DFT results

r2SCAN gives NbMoPt2 (space group Pm) (+2% biaxial strain in the (001) plane) a volume of 16.1 Å³/atom. PET-OMat-S (machine-learned potential) predicts that ordered Mg0.25Zn0.75S (space group P3m1) ((0001) biaxial strain, ε = +0.75%) has an energy relative to the unstrained cell of 0.908 meV/atom and a mean in-plane stress, positive in tension of 0.936 GPa. PBE gives ordered Cd0.5Zn0.5Se (space group P3m1) (at the lattice parameters of CdZnS2) a computed smallest direct gap of 0.930 eV. As measured, unstrained Cd0.5Zn0.5Se (alloy, F-43m) has a band gap of 2.1 eV (experimental value quoted from Adachi's 2009 compilation). PBE predicts that RbNaPtI6 (space group F-43m) (remark: doubtful: the gap is so narrow that the bands may be inverted) has a mean electron mass of 0.28 m_e. LDA gives GaVGe2 (space group R3m) (at a pressure of 2 GPa) a computed band gap of 0.00 eV. rSCAN predicts that CuAlCr4S8 (space group F-43m) has a net moment of 0.86 μB/atom. PBEsol predicts that AgCu3Ni2Sn2 (space group Amm2) (at 16 GPa) has a density of states within about 0.2 eV of the Fermi level of 0.404 states/eV per atom. PBE gives HfGeO4 (space group Cmmm) a hole mass (harmonic mean over directions) of 1.728 m_e, a shear modulus (Hill average) of 110.2 GPa, a Young's modulus (Hill average) of 281.0 GPa, a Poisson's ratio (Hill average) of 0.274 and a longitudinal speed of sound in a polycrystal of 6.768 km/s. revTPSS predicts that KCaCO3F (space group P-6m2) ((0001) biaxial strain, ε = +1%) (remark: doubtful) has a hole mass (harmonic mean over directions) of 1.532 m_e. PBEsol+U gives Ni3SO6 (space group R3) (ferromagnetic order) a net moment of 0.60 μB/atom. PBE gives B4 MgSe an energy relative to the rocksalt structure of -19.68 meV/atom. PBEsol gives Al2TaSbO8 (space group Cm) a volume of 11.8 Å³/atom. PBE+U gives CsHgFeF6 (space group Imma) an energy of formation of -2.49 eV/atom. PBE+D3(BJ) gives InOBr (space group Pmmn) (uniaxially strained by +4.5% along [010], zero transverse strain) a lowest optical phonon at the zone centre (negative if imaginary) of 47.03 cm⁻¹, a mean electronic relative permittivity of 4.128 and a long-wavelength refractive index (mean over directions) of 2.032. SCAN gives Au3In4Sn2 (space group P-3m1) an energy of formation of -0.32 eV/atom. revTPSS gives B2 TiCu (space group Pm-3m) (remark: doubtful: it includes the strain energy of another functional's geometry) an energy relative to the P-6m2 structure of -186.6 meV/atom. PET-OMat-S (machine-learned potential) predicts that VMo3N4 (space group P-3m1) ((0001) biaxial strain, ε = +2%) has an energy relative to the unstrained cell of 15.94 meV/atom and a mean in-plane stress, positive in tension of 12.58 GPa. PBE gives GaAlPSb (space group R3m) an elastic constant C13 of 28.26 GPa, an elastic constant C33 of 124.8 GPa and an elastic constant C44 of 31.00 GPa. PBE+D4 gives In4Ga2As3Sb3 (space group Amm2) (at a pressure of 4.5 GPa) a computed band gap of 0.00 eV. PBEsol gives La2LuAlO6 (space group C2/m) (remark: doubtful: it includes the strain energy of another functional's geometry) an energy of formation of -3.52 eV/atom. MACE-MPA-0 (machine-learned potential) gives a free-standing 2D crystal of GeBi2Te4 (both in-plane lattice constants changed by -1%) (remark: without LO-TO splitting) a top optical phonon of 193 cm-1. AM05 gives B1 CrN (remark: not the ground state; doubtful) a bulk modulus of 260 GPa. Experimentally, CrN (Fm-3m) has a bulk modulus of 257 GPa (powder, 300 K, synchrotron X-ray diffraction in a large-volume press). PBE predicts that ordered ScIn0.5Ga0.5O3 (space group R3) ((0001) biaxial strain, ε = +0.5%) has a lattice constant a of 5.360 Å, a lattice constant c of 14.26 Å, a density of 5.203 g/cm³, a mean distance to the nearest neighbour of 2.043 Å, a shortest distance from Sc to its first shell of neighbours of 2.066 Å and a longest distance from Sc to its first shell of neighbours of 2.208 Å. MACE-MPA-0 (machine-learned potential) gives monoclinic Li2SO4 (under uniaxial strain of -1.5% in the [010] direction) an energy relative to the unstrained cell of 0.507 meV/atom and a uniaxial stress, positive in tension of -0.863 GPa.